Simulation summary

Formula, Symmetry, System, Method, Remark, Result, measured
FeMg₂O₄, Fddd, "neutral magnesium-site vacancy, 28-atom cell, from the pure elements", r²SCAN, doubtful, formation enthalpy 6.91 eV, -
IrBa₄S₆, R3̄c, -, r²SCAN, -, mean atomic volume 27.2 A^3/atom, -
Ge₄Si₃C₃, Cm, "neutral germanium-site vacancy (next to 1 Ge and 3 Si), 30-atom cell, from the pure elements", optB86b-vdW, doubtful: it includes the strain energy of another functional's geometry, formation enthalpy -0.90 eV, -
spinel VMg₂O₄, -, "tantalum replacing magnesium, 1 in 8", HISS, -, D(E) averaged from about 0.4 eV below to about 0.4 eV above EF 0.089 states/eV per atom; DOS spin polarization near EF 100 %; net spin magnetization integrated over the cell 7 μB; highest spin moment of any atom 1.582 μB, -
ordered Cd₀.₂Zn₀.₈Se₀.₂Te₀.₈, Imm2, -, HSE06, -, calculated minimum direct band gap 1.902 eV, -
Nb3Si2, P4/mbm, -, PBEsol, -, c33 306.1 GPa; c44 139.7 GPa; ν (Hill average) 0.257; longitudinal acoustic velocity (polycrystalline average) 7.153 km s⁻¹; transverse wave speed cT in a polycrystalline solid 4.090 km s⁻¹; Debye temperature from elastic constants 541.7 K, -
CoSO4, Pnma, -, HSE06, not the ground state, calculated largest eigenvalue gap in the neighborhood of the Fermi level 4.807 eV; calculated gap between the highest occupied and lowest unoccupied levels 4.807 eV; highest spin moment of any atom 2.699 μB, "ordered moment 3.2 μB (β, powder, for Co, non-collinear antiferromagnetic state, low temperature, neutron diffraction)"
rutile tin dioxide, -, "arsenic replacing oxygen, 12.5% As", r²SCAN, -, c 3.313 Å; average bond length at the dopant site (3 nearest neighbors) 2.371 Å; atomic volume change ΔΩ/Ω0 16.04 %, -
Zn₂RbBO₃Cl₂, R32, "cadmium replacing zinc, 7.14% Cd", optB88-vdW, -, calculated largest eigenvalue gap in the neighborhood of the Fermi level 3.802 eV; calculated gap between the highest occupied and lowest unoccupied levels 3.802 eV, undoped Zn2RbBO3Cl2 (R32): optical gap 6.25 eV (UV absorption edge)
InRuNb₆, Pm3̄, "gold replacing ruthenium, 1 in 4", LDA, doubtful: it includes the strain energy of another functional's geometry, substitutional energy 0.28 eV, -
MoTi₂ZrN₂, P2/m, "oxygen replacing nitrogen (next to 4 Ti and 2 Zr), 1 in 8", HSEsol, -, D(E) averaged from about 0.4 eV below to about 0.4 eV above EF 0.336 states/eV per atom, -
Zn₃Cu₂PtHf₃, P6̄2m, "(101̄0) surface plane, 5.9 Å film", GAM, -, vacuum work function 3.53 eV, -